When BGeLiO₄ [I4̄, tetragonal] is calculated with DFT-HSE06, the computed smallest valence-to-conduction band separation at the same k-point is 7.06 eV and the computed band gap including spin-orbit coupling is 6.78 eV.
In experiments on Nb2O5 (amorphous), the band gap is 3.4 eV. In experiments on Nb2O5 (orthorhombic, Pbam), the band gap is 3.5 eV. We ran DFT-HSE06 on Nb2O5 [C2] and found that its computed smallest valence-to-conduction band separation at the same k-point is 3.90 eV and its computed band gap including spin-orbit coupling is 3.28 eV.
Measurements on ZnGeN2 (Pna21) find a band gap of 3.2 eV (powder, diffuse reflectance at room temperature). When orthorhombic zinc germanium nitride (spin-restricted) is calculated with r²SCANh, the computed smallest valence-to-conduction band separation at the same k-point is 3.13 eV and the D_calc is 6.12 g/cc.
When MgO₃Sn₂ [Pnma, orthorhombic] is calculated with HSEsol, the computed smallest valence-to-conduction band separation at the same k-point is 1.88 eV, the D_calc is 5.66 g/cc and the energy above the lowest-energy combination of other phases is 116 meV per atom.
Experiment gives Ba3Mn2O8 (R-3m) a density of 5.25 g/cm³. When barium manganate(V) [R3̄m, rhombohedral] is calculated with DFT-HSE06, the computed smallest valence-to-conduction band separation at the same k-point is 3.74 eV, the D_calc is 5.32 g/cc and the energy above the lowest-energy combination of other phases is 4 meV per atom.
When N₂ZnZr [I4₁/amd, tetragonal] is calculated with DFT-HSE06, the computed smallest valence-to-conduction band separation at the same k-point is 2.54 eV and the computed band gap including spin-orbit coupling is 1.78 eV.
We ran DFT-HSE06 on GaSiO3 [I41/a] and found that its computed smallest valence-to-conduction band separation at the same k-point is 4.41 eV.
Experimentally, AsLaOZn (P4/nmm) has an optical gap of 1.5 eV (direct allowed; weak absorption tail below 3 eV, assigned with bulk data and calculations, optical absorption). We ran DFT-HSE06 on ZrCuSiAs-type AsLaOZn and found that its computed smallest valence-to-conduction band separation at the same k-point is 1.35 eV, its D_calc is 6.41 g/cc and its energy above the lowest-energy combination of other phases is -119 meV per atom.
We ran DFT-r2SCAN on antiperovskite Sr3PbO [Pm-3m] and found that its computed smallest valence-to-conduction band separation at the same k-point is 0.06 eV.
When GeO₆Si₂ [C2, monoclinic] is calculated with DFT-HSE06, the computed smallest valence-to-conduction band separation at the same k-point is 6.98 eV.
We ran DFT-HSE06 on KNaO₃Ti [Cmcm, orthorhombic] and found that its computed smallest valence-to-conduction band separation at the same k-point is 5.48 eV, its D_calc is 3.01 g/cc and its energy above the lowest-energy combination of other phases is -12 meV per atom.
We ran DFT-HSE06 on Cu2HgSiTe2Se2 [C2] and found that its computed smallest valence-to-conduction band separation at the same k-point is 0.80 eV and its computed band gap including spin-orbit coupling is 0.70 eV.